First-principles data

* Ag1 F5 Li4 (C2/m, #12), under biaxial strain of -1.5% in the (001) plane: GGA-PBEsol longest distance from Li to its first shell of neighbours 2.119 Å, strain normal to the (001) plane 1.544 %
* Cd2TiSnO6 (R3), +2% biaxial strain in the (0001) plane, other dimensions held: r2SCAN meta-GGA energy relative to the unstrained cell 12.70 meV/atom, mean in-plane stress, positive in tension 8.027 GPa
* LaPt2Si (R-3m): BLYP volume 21.8 Å³/atom
* Cr2 Si2 Th1 (I4/mmm, #139), under biaxial strain of +2% in the (001) plane: GGA-PBEsol density of states within about 0.2 eV of the Fermi level 0.684 states/eV per atom, largest spin moment on one atom 2.153 μB, energy relative to the unstrained cell 6.315 meV/atom, mean in-plane stress, positive in tension 3.597 GPa; vs measured: Cr2 Si2 Th1 (I4/mmm): ordered moment = 1.2 μB (for Cr, give or take 0.15, at 1.5 K, by neutron diffraction, on a powder)
* Li6BiAsO8 (P2): HSE06@PBE computed band gap 3.64 eV
* open-framework Si (Si24), -2.4% uniaxial deformation along [010]: SCC-DFTB (tight binding) mean electron effective mass 0.39 m_e; vs measured: unstrained Si (phase not stated): electron mass = 0.19 m_e (smallest effective mass)
* Al1 As2 Ga1 (Pmn2_1, #31): r2SCAN meta-GGA computed band gap 1.73 eV
* Li3 O8 V3 Zn1 (C2/m, #12): PBE+U volume 9.9 Å³/atom
* S4 Se2 Sn3 (P3m1, #156): MACE-MPA-0+D3(BJ) (machine-learned potential) elastic constant C44 9.77 GPa, Poisson's ratio (Hill average) 0.249
* MnFeAs (P-62m), +3% biaxial strain in the (10-10) plane: GGA-PBE density of states within about 0.2 eV of the Fermi level 0.508 states/eV per atom, spin polarisation near the Fermi level -19.35 %, largest spin moment on one atom 3.081 μB, energy relative to the unstrained cell 17.10 meV/atom, mean in-plane stress, positive in tension 6.531 GPa; vs measured: unstrained MnFeAs (Cu2Sb type, P4/nmm): ordered moment = 3.6 μB (for Mn, M(II) site, mainly Mn)
* Ge2 Pd1 Pt3 Si2 (Pm, #6): GGA-PBEsol volume 15.4 Å³/atom
* O6 Pb2 Ti1 Zr1 (P4mm, #99), -1% uniaxial deformation along [110]: GGA-PBEsol lowest optical phonon at the zone centre (negative if imaginary) 25.52 cm⁻¹, mean electronic relative permittivity 6.705, long-wavelength refractive index (mean over directions) 2.589; vs measured: PbZr0.5Ti0.5O3 (alloy, P4mm): refractive index = 2.54 (film, ellipsometry at 633 nm); PbZr0.5Ti0.5O3 (perovskite, P4mm): electronic permittivity = 5.64 (film, spectroscopic ellipsometry)